DFT results

In experiments on unstrained ZnSnP2 (I-42d), the band gap is 1.66 eV.
Task: estimate the DD-r2SCANH+SOC result for ordered chalcopyrite zinc tin phosphide (+1.6% biaxial strain in the (100) plane).
Answer: calculated band gap 1.50 eV

Task: estimate the DFT (PBEsol) result for CsNaOsO4 [#82] (-1% biaxial strain in the (100) plane).
Answer: calculated band gap 1.19 eV

Q: What does vdW-DF3-opt1 give for SrPdAl3 [#107] (+1.12% shear strain between [001] and [110])?
A: The density of states within about 0.2 eV of the Fermi level is 0.459 states/eV per atom, the energy relative to the unstrained cell is 0.310 meV/atom and the shear stress is 0.436 GPa.

Q: What does HSE06 hybrid DFT give for Sc3AlN4 [#221]?
A: The calculated band gap is 1.43 eV.

Q: What does r2SCAN meta-GGA give for MgZnSe2 [#115] (at 1 GPa)?
A: The lattice constant a is 4.071 Å, the lattice constant c is 5.797 Å, the density is 4.279 g/cm³, the mean distance to the nearest neighbour is 2.479 Å, the shortest distance from Zn to its first shell of neighbours is 2.459 Å and the longest distance from Zn to its first shell of neighbours is 2.459 Å.

Q: What does r2SCAN meta-GGA give for LuCuO2 [#194]?
A: The volume is 14.6 Å³/atom.

Task: estimate the DFT (PBEsol) result for SrCu2Zn [#166].
Answer: volume 20.1 Å³/atom

Task: estimate the PET-OMat-S (machine-learned potential) result for HfTi2Si6 [#21].
Answer: energy of formation -0.48 eV/atom

Task: estimate the DFT (PBEsol) result for InAl2N3 [#36].
Answer: shear modulus (Hill average) 95.27 GPa, Young's modulus (Hill average) 242.8 GPa, Poisson's ratio (Hill average) 0.274, Vickers hardness (empirical estimate) 14.39 GPa and longitudinal speed of sound in a polycrystal 7.895 km/s

Task: estimate the PET-OMat-S (machine-learned potential) result for Pb2SeTe [#129].
Answer: lowest optical phonon at the zone centre (negative if imaginary) -38.99 cm⁻¹

Q: What does HSE06 hybrid DFT give for Zn5S3Te2 [#5] (+1.5% uniaxial strain along [010])?
A: The calculated smallest direct gap is 2.430 eV, the energy relative to the unstrained cell is 0.852 meV/atom and the uniaxial stress, positive in tension is 0.796 GPa.

Q: What does DFT (PBEsol) give for Na2CdI4 [#121]?
A: The elastic constant C13 is 3.40 GPa, the elastic constant C33 is 3.12 GPa, the elastic constant C44 is 1.29 GPa, the Poisson's ratio (Hill average) is 0.397, the longitudinal speed of sound in a polycrystal is 1.130 km/s and the transverse speed of sound in a polycrystal is 0.468 km/s.

Q: What does r2SCAN+SOC give for PdGe (palladium monogermanide) [#198]?
A: The density of states within about 0.2 eV of the Fermi level is 0.305 states/eV per atom.

Task: estimate the DFT (PBEsol) result for CuIn5 [#123] (remark: without LO-TO splitting).
Answer: top optical phonon 129 cm-1

Task: estimate the r2SCAN meta-GGA result for Rb2AuBi [#63].
Answer: energy of formation -0.52 eV/atom

Q: What does DFT (PBEsol) give for BaSn2Te3 [#164]?
A: The elastic constant C13 is 33.55 GPa, the elastic constant C33 is 63.42 GPa, the elastic constant C44 is 38.96 GPa, the Poisson's ratio (Hill average) is 0.262, the longitudinal speed of sound in a polycrystal is 3.441 km/s and the transverse speed of sound in a polycrystal is 1.953 km/s.

Task: estimate the vdW-DF result for LiMoCl6 [#148].
Answer: lowest optical phonon at the zone centre (negative if imaginary) 86.55 cm⁻¹

Q: What does r2SCAN meta-GGA give for InNiSn [#131]?
A: The energy of formation is -0.03 eV/atom.

Q: What does BEEF-vdW give for Ba2N2I [#15] (on the lattice of Ba2N2Br)?
A: The density of states within about 0.2 eV of the Fermi level is 0.466 states/eV per atom.

Task: estimate the r2SCAN+SOC result for Mg2STe [#156] (at 4 GPa).
Answer: calculated band gap 1.98 eV

Q: What does r2SCAN+D4 give for CuPS3 [#136] (+1.2% uniaxial strain along [001])?
A: The volume is 20.4 Å³/atom.

Q: What does DFT (PBEsol) give for HfZr3CN3 [Pmm2]?
A: The energy of formation is -1.71 eV/atom.

Task: estimate the HSE06 hybrid DFT result for RbMgAgTe2 [#119].
Answer: volume 32.6 Å³/atom

Q: What does r2SCAN meta-GGA give for MgZnSi2Sb3P [#1]?
A: The volume is 26.3 Å³/atom.

Task: estimate the r2SCAN meta-GGA result for δ-Al3Ni2 (-3% uniaxial strain along [11-20], other dimensions held).
Answer: density of states within about 0.2 eV of the Fermi level 0.231 states/eV per atom, energy relative to the unstrained cell 10.76 meV/atom and uniaxial stress, positive in tension -8.744 GPa

Q: What does DFT (PBEsol) give for BaCd2CuO4 [Amm2]?
A: The energy of formation is -1.16 eV/atom.

Task: estimate the GAM result for Ta2GaC [#160].
Answer: volume 14.0 Å³/atom

Task: estimate the PET-OMat-S (machine-learned potential) result for HfScInAl [#139].
Answer: lowest optical phonon at the zone centre (negative if imaginary) 90.51 cm⁻¹

Task: estimate the PET-OMAD-S (machine-learned potential) result for SrYGa [#139].
Answer: energy of formation -0.34 eV/atom

Task: estimate the r2SCAN meta-GGA result for Mg2YPd2 [#139] (on the lattice of Mg2YNi2) (remark: without LO-TO splitting).
Answer: top optical phonon 375 cm-1

Q: What does r2SCANh give for Ta3Nb3As3Sb2P [C2] (-0.75% biaxial strain in the (001) plane)?
A: The energy relative to the unstrained cell is 2.558 meV/atom and the mean in-plane stress, positive in tension is -3.039 GPa.

Experimentally, SrCl2 (Fm-3m) has a band gap of 7.5 eV (Cl K and L2).
Q: What does DD-r2SCANH give for cubic strontium chloride?
A: The calculated band gap is 8.23 eV.